Calculated properties

Crystal & Symmetry & Case & Method & Remark & Result & observed \\
\hline
InNbO$_{4}$ & P2/c & (001) biaxial strain, ε$_{∥}$ = +2%, ε$_{⊥}$ = 0 & r²SCAN & - & calculated lowest direct band-gap energy E$_{dir}$ 3.706 eV & - \\
TiSnPtS$_{6}$ & P3m1 & (0001) biaxial strain, ε$_{∥}$ = +1.6%, ε$_{⊥}$ = 0 & ωB97X & - & calculated lowest direct band-gap energy E$_{dir}$ 5.399 eV & - \\
TeAsI & P2$_{1}$/m & (100) biaxial strain, ε$_{∥}$ = +2.4%, ε$_{⊥}$ = 0 & rev-vdW-DF2 & - & calculated lowest direct band-gap energy E$_{dir}$ 0.887 eV & - \\
C16H14IN3S2 & P1 & - & B1WC & - & calculated lowest direct band-gap energy E$_{dir}$ 3.919 eV & - \\
thoreaulite (Ta$_{2}$SnO$_{6}$) & - & - & GGA-PBEsol & - & calculated lowest direct band-gap energy E$_{dir}$ 2.050 eV & - \\
O3-NaScO2 & R-3m & - & HSE06 & - & calculated lowest direct band-gap energy E$_{dir}$ 6.553 eV; reciprocal of the direction-averaged inverse hole effective mass 0.972 m₀ & - \\
Sc$_{5}$InGaN$_{7}$ & R3m & - & HSE06 & - & calculated lowest direct band-gap energy E$_{dir}$ 2.066 eV & - \\
CH$_{3}$F$_{2}$NOS & P-1 & +2% biaxial strain parallel to (100) & HISS & - & calculated lowest direct band-gap energy E$_{dir}$ 7.950 eV & - \\
Pb$_{3}$ZrTiSnO$_{9}$ & Cm & (010) biaxial strain, ε$_{∥}$ = -1.5%, ε$_{⊥}$ = 0 & HSE06 & - & calculated lowest direct band-gap energy E$_{dir}$ 4.019 eV & - \\
Al$_{5}$PAs$_{4}$ & Imm2 & in the unit cell of Ga$_{5}$PAs$_{4}$ & HSE03 & - & calculated lowest direct band-gap energy E$_{dir}$ 1.933 eV & - \\
C$_{3}$H$_{6}$N$_{10}$O$_{3}$ & P1 & pressurized to 2 GPa & rVV10 & - & calculated lowest direct band-gap energy E$_{dir}$ 1.404 eV & - \\
Sc2In3Al2N7 & I4mm & on the lattice of Sc2In3Ga2N7 & r²SCAN & - & calculated lowest direct band-gap energy E$_{dir}$ 0.932 eV & - \\
cubic LaAlO$_{3}$ & Pm-3m & -2% biaxial strain parallel to (001) & HSE06@PBE & - & calculated lowest direct band-gap energy E$_{dir}$ 5.053 eV & unstrained LaAlO3 (R-3c): band gap 5.6 eV (single crystal, optical measurement) \\
TiO2-II & Pbcn & - & HSE06 & - & calculated lowest direct band-gap energy E$_{dir}$ 4.271 eV & TiO2 (anatase, I41/amd): smallest direct gap 3.5 eV \\
Ca$_{3}$ZnTaNbO$_{9}$ & P3m1 & - & evGW0@r2SCAN & - & calculated lowest direct band-gap energy E$_{dir}$ 5.588 eV & - \\
Cs$_{4}$Ca$_{2}$Cl$_{4}$IBr$_{3}$ & Amm2 & uniaxial [010] strain of +0.5% & GGA-PBEsol & - & calculated lowest direct band-gap energy E$_{dir}$ 4.402 eV & - \\
X2-Sc$_{2}$SiO$_{5}$ & - & +1.5% biaxial strain parallel to (001) & DD-r2SCANH & - & calculated lowest direct band-gap energy E$_{dir}$ 7.426 eV & - \\
La2TaNbO8 & C2 & -1.6% biaxial strain in the (100) plane & evGW0@r2SCAN & - & calculated lowest direct band-gap energy E$_{dir}$ 6.033 eV & - \\
LaAlTiO$_{5}$ & C2/c & - & HSE06 & - & calculated lowest direct band-gap energy E$_{dir}$ 5.243 eV; optical transition energy (median) 10.07 eV & - \\
C$_{5}$H$_{5}$NO$_{3}$S & P2$_{1}$/c & pressurized to 6 GPa & HSE03 & - & calculated lowest direct band-gap energy E$_{dir}$ 3.900 eV; reciprocal of the direction-averaged inverse hole effective mass 2.526 m₀ & - \\
MgZnO$_{2}$ & P3m1 & - & HSE06 & - & calculated lowest direct band-gap energy E$_{dir}$ 3.519 eV & MgZnO2 (alloy, P63mc): band gap 4.5 eV (film) \\
Zr$_{4}$IrRh$_{3}$As$_{4}$ & P-43m & - & vdW-DF-cx & - & calculated lowest direct band-gap energy E$_{dir}$ 1.171 eV & - \\
Al4B2N2As3P & P1 & at 15 GPa & evGW0@r2SCAN & doubtful & calculated lowest direct band-gap energy E$_{dir}$ 0.783 eV; optical transition energy (median) 6.141 eV & - \\
C$_{6}$H$_{3}$Cl$_{3}$ & C2/c & - & r2SCAN+rVV10 & - & calculated lowest direct band-gap energy E$_{dir}$ 3.913 eV & - \\
Li2CuSbS4 & Pc & +2% biaxial strain in the (001) plane & PBEsol+D3(BJ) & - & calculated lowest direct band-gap energy E$_{dir}$ 0.806 eV & - \\
Sb2SnTeSe4 & P1 & - & HSE06 & - & calculated lowest direct band-gap energy E$_{dir}$ 1.792 eV & - \\
CsBrF$_{2}$ & R-3m & in the unit cell of CsClF$_{2}$ & DD-r2SCANH & - & calculated lowest direct band-gap energy E$_{dir}$ 7.883 eV & - \\
CaSrSTe & R3m & - & MS1 & - & calculated lowest direct band-gap energy E$_{dir}$ 2.820 eV & - \\
Na2HPSe4 & P1 & on the lattice of Cu2HPSe4 & mBJ & - & calculated lowest direct band-gap energy E$_{dir}$ 2.257 eV & - \\
Ga$_{2}$Al$_{4}$P$_{3}$Sb$_{3}$ & Pmm2 & - & HSE06 & - & calculated lowest direct band-gap energy E$_{dir}$ 1.135 eV; energy relative to the P-4m2 ordering with 22% unlike pairs 0.535 meV atom⁻¹ & - \\
Rb$_{2}$CdGeTe$_{4}$ & I-42m & in the unit cell of Cs$_{2}$CdGeTe$_{4}$ & GW (G0W0 from PBEsol) & - & calculated lowest direct band-gap energy E$_{dir}$ 2.122 eV & - \\
Si3GeC2 & Cmc21 & +0.5% uniaxial strain along [100] & GGA-PBEsol & - & calculated lowest direct band-gap energy E$_{dir}$ 1.388 eV & - \\